Simulation summary

| formula | symmetry | system | theory | remark | result | measured |
|---|---|---|---|---|---|---|
| Fe8 Nb3 Zr1 | R3m | Ti-for-Zr substitution (Ti_Zr), 1 in 4 | r2SCAN meta-GGA | doubtful | unit cell dimension a 4.900 Å; unit cell dimension c 24.03 Å; mean dopant-site bond length (CN = 16) 2.889 Å; ΔV_atom/V_atom -0.747 % | - |
| cadmium bromide (CdBr₂) | R3̄m | two-dimensional (2D) nanosheet, 1 layer | r²SCAN+D3(BJ) | - | effective mass of electrons 0.38 mₑ | - |
| GdSnO | P4/nmm | - | HISS | - | DOS spin polarization near E_F 6.70 %; maximum local spin moment 6.933 μ_B | - |
| Cd1 Hg4 S2 Se3(100) | I4̄m2 | 6.4 Å film | DFT (PBEsol) | - | γ_surf 0.27 J m⁻² | - |
| potassium hexaiodoplatinate(IV) (K₂PtI₆) | P4/mnc | Te-for-I substitution (Te_I) (5-fold site), 1 in 24 | DFT (PBEsol) | - | total magnetic moment per cell 1 μ_B; maximum local spin moment 0.304 μ_B | - |
| TaCr5 | Cmmm | - | r2SCAN meta-GGA | - | mean atomic volume 12.5 Å^3/atom | - |
| Au6 Ca1 Ge2 | P4/mmm | neutral native Ca interstitial (Caᵢ), 36-atom cell | DFT (PBEsol) | - | density of states N(E) averaged over approximately E_F ± 0.4 eV 0.311 states/eV per atom | - |
| Al1 Cu2 Fe1 O4(112̄0) | P3̄m1 | 5.6 Å film | HSE06 hybrid DFT | - | maximum local spin moment 4.110 μ_B | - |
| Al1 Ca1 Si1 Zn2 | - | thin film exposing the (100) face, about 12 Å thick ({100} on the underlying tetragonal axes), with Ba for the outermost Ca | HSE06 hybrid DFT | doubtful | density of states N(E) averaged over approximately E_F ± 0.2 eV 0.290 states/eV per atom | - |
| N2 O1 Zr2 | I4/mmm | - | DFT (PBEsol) | doubtful | hole conductivity effective mass (directional harmonic mean) 0.742 mₑ | - |
| Ce2 O2 S1(101̄1) | P3̄m1 | 12.1 Å film | PBEsol+SOC | - | E_vac − E_F 2.38 eV | - |
| Au3 Ba1 Ge1 | C2/m | Ag-for-Au substitution (Ag_Au) (4-fold site), 1 in 18 | r²SCAN+rVV10 | - | density of states N(E) averaged over approximately E_F ± 0.4 eV 0.357 states/eV per atom | - |
| Mg14YSn | P-6m2 | neutral Mg vacancy (next to 10 Mg and 2 Sn), 32-atom cell | r2SCAN meta-GGA | - | mean outward displacement of first-shell atoms from the defect site -0.017 Å; maximum atomic displacement in the host lattice 0.159 Å | - |
| tantalum phosphide (TaP) | I4₁md | neutral native P interstitial (Pᵢ), 36-atom cell, P-rich | r2SCAN meta-GGA | doubtful | E_f 4.52 eV | - |
| Cu2 Hf1 S2 Se1 | P1̄ | As-for-Se substitution (As_Se), 1 in 4 | r2SCAN meta-GGA | - | substitutional energy 1.27 eV | - |
| Co1 Mo1 Nb2(110) | Fm3̄m | 8.8 Å film | rev-vdW-DF2 | doubtful: it includes the strain energy of another functional's geometry | γ_surf 2.56 J m⁻² | - |
| Au12 Cr1 In3 | P4/mmm | Ag-for-In substitution (Ag_In) (site 1 of 2), 1 in 6 | DFT (PBEsol) | doubtful | substitutional energy 0.18 eV | - |
| antimony sulfobromide (SbSBr) | C2/m | - | revPBE0 | - | computed maximum gap around the Fermi energy 2.865 eV; computed HOMO-LUMO gap 2.865 eV | SbSBr (Pnma): band gap = 2.2 eV |
| Mo2 Re1 Te8 V1 | Imm2 | neutral missing Te atom (Va_Te) (site 4 of 4), 24-atom cell | r2SCAN meta-GGA | doubtful: the moment doesn't fit the electron count, so bands are partly filled on this k-mesh | total magnetic moment per cell 1.5 μ_B; maximum local spin moment 1.715 μ_B | - |
| Ir3 Mg2 Zr1 | P2/m | Ti-for-Zr substitution (Ti_Zr), 1 in 8 | r²SCAN+SOC | doubtful: it includes the strain energy of another functional's geometry | substitutional energy 0.01 eV | - |
| Pt4 Rh4 Ru1(100) | I4/mmm | 16.3 Å film | r2SCAN meta-GGA | - | density of states N(E) averaged over approximately E_F ± 0.2 eV 1.443 states/eV per atom | - |
| F1 In1 O3 Se1(001) | P1̄ | 13.0 Å film | HSE06 hybrid DFT | - | E_vac − E_VBM 7.96 eV | - |
| ScRh4Ga3 | R-3m | (10-10) surface, 6.2 Å film | HSEsol | - | computed band gap 0.00 eV | - |
| H2 La1 O4 Yb1 | Pm | - | MACE-MPA-0+D3(BJ) (machine-learned potential) | - | mean atomic volume 12.0 Å^3/atom | - |